DFT results

Task: estimate the LAK result for rhombohedral AgAsSe₂ [R-3m].
Answer: ΔEf -0.03 eV/atom
Measurements on AgAsSe2 (phase not stated) find a formation enthalpy of -54.4 kJ/mol, or -0.141 eV/atom (298 K, EMF).

Task: estimate the r2SCAN+D4 result for spessartine (Al₂Mn₃Si₃O₁₂).
Answer: ΔEf -2.85 eV/atom
As measured, it has a formation enthalpy of -5686.9 kJ/mol (spessartine, 298 K).

Task: estimate the HSEsol result for cubic uranous oxide.
Answer: ΔEf -3.78 eV/atom
Experimentally, it has a formation enthalpy of -270 kcal/mol, or -3.9 eV/atom (fluorite).

Q: What does B3LYP give for sanbornite (barium disilicate)?
A: The ΔEf is -3.18 eV/atom.
Experiment gives BaSi2O5 (Pnma) a formation enthalpy of -585.5 kcal/mol (298 K).

Q: What does r2SCANh give for gamma-copper monoiodide [F-43m]?
A: The ΔEf is -0.30 eV/atom.
Experiment gives it a formation enthalpy of -67.8 kJ/mol (298.15 K).

Task: estimate the HSE06+D3 result for orthorhombic Zn₄Si₂O₇(OH)₂·H₂O [Imm2].
Answer: ΔEf -1.83 eV/atom
In experiments on it, the formation enthalpy is -3865 kJ/mol for Zn4Si2H4O10, or -2.003 eV/atom (298.15 K, melt solution calorimetry).

Q: What does MS2 give for orthorhombic silicon monophosphide?
A: The ΔEf is -0.18 eV/atom.
When it is measured, the formation enthalpy is -62 kJ/mol (298 K, relative to white phosphorus).

Task: estimate the RPBE result for inverse spinel diiron nickel tetraoxide [Imma].
Answer: ΔEf -1.05 eV/atom
In experiments on NiFe2O4 (trevorite, Fd-3m), the formation enthalpy is -1070.5 kJ/mol (298 K).

Q: What does optB86b-vdW give for orthorhombic stannous selenide [Pnma]?
A: The ΔEf is -0.47 eV/atom.
As measured, SnSe (Pnma) has a formation enthalpy of -88.7 kJ/mol (298.15 K).

Q: What does DFT-PBE give for wurtz-stannite CdLi₂GeS₄?
A: The ΔEf is -0.87 eV/atom.

Task: estimate the PBE0 result for orthorhombic Bi₂Sr₂O₅ [Pnma].
Answer: ΔEf -1.98 eV/atom

Task: estimate the revPBE+D3 result for cubic silicon hexaboride [Pm-3m] (remark: D3 may have made this false).
Answer: ΔEf 0.44 eV/atom
Measurements on SiB6 (phase not stated) find a formation enthalpy of -122 kJ/mol, or -0.181 eV/atom.

Task: estimate the RPA result for C15 Ir₂Lu (r²SCAN-relaxed geometry).
Answer: ΔEf -0.75 eV/atom

Q: What does vdW-DF3-opt2 give for GdNi [Cmcm]?
A: The ΔEf is -0.45 eV/atom.
Measurements on it find a formation enthalpy of -60 kJ/mol (298 K, high temperature calorimetry).

Task: estimate the PET-OMATPES (a learned potential that was trained on r2SCAN), at its own relaxed structure and not DFT's result for rhombohedral chromic fluoride [R-3c].
Answer: ΔEf -3.14 eV/atom
Experimentally, it has a formation enthalpy of -265.2 kcal/mol, or -2.875 eV/atom (298 K).

Task: estimate the DFT (LDA) result for TlSe-type thallium indium selenide.
Answer: ΔEf -0.47 eV/atom

Q: What does r2SCAN, corrected for spin-orbit coupling give for orthorhombic VPbO₃Cl [Pnma]?
A: The ΔEf is -2.03 eV/atom.

Task: estimate the r2SCAN+rVV10 result for zinc-blende ZnS [F-43m].
Answer: ΔEf -0.97 eV/atom
Experimentally, it has a formation enthalpy of -203 kJ/mol (zinc blende, 298 K).

Task: estimate the vdW-DF3-opt2 result for orthorhombic lanthanum nickel dicarbide [Amm2].
Answer: ΔEf -0.32 eV/atom

Q: What does PBE0 give for orthorhombic osmium diboride [Pmmn]?
A: The ΔEf is -0.28 eV/atom.

Q: What does DFT-r2SCAN give for tetragonal Cs₅P₅Se₁₂ [P-4]?
A: The ΔEf is -0.74 eV/atom.

Task: estimate the SCAN result for α-trimagnesium diantimonide.
Answer: ΔEf -0.42 eV/atom
Experimentally, Mg3Sb2 (P-3m1) has a formation enthalpy of -68 kcal/mol.

Q: What does HSEsol give for hexagonal AgYbGe [P-62m]?
A: The ΔEf is -0.45 eV/atom.

Task: estimate the LAK result for vanadium aluminium carbide MAX phase [P6₃/mmc].
Answer: ΔEf -0.51 eV/atom
In the lab, it shows a formation enthalpy of -188.3 kJ/mol (298 K, from measured equilibrium temperature).